CuNi2AuN (P4/mmm) by SG4 -> volume 11.0 Å³ per atom
Cd4SbAsI2 (I-4) by PBEsol -> volume 34.8 Å³ per atom
ordered Mg0.5Zn0.5O (P4/mmm) by LDA -> volume 9.2 Å³ per atom
BaAl2O4 (Ama2) by PBEsol+D3 -> volume 14.6 Å³ per atom; vs experiment: BaAl2O4 (P6322): volume 14.82 Å³/atom (diffraction)
MgZrZn (P4/nmm) by r²SCAN -> volume 19.5 Å³ per atom
RhGaS (Pmn21), +2% uniaxial deformation along [010] by rMS-RPBEl -> volume 16.3 Å³ per atom
Sn3S2Se4 (P3m1) by rVV10 -> volume 25.9 Å³ per atom
BaNiCu2 (R-3m) by optB86b-vdW -> volume 20.4 Å³ per atom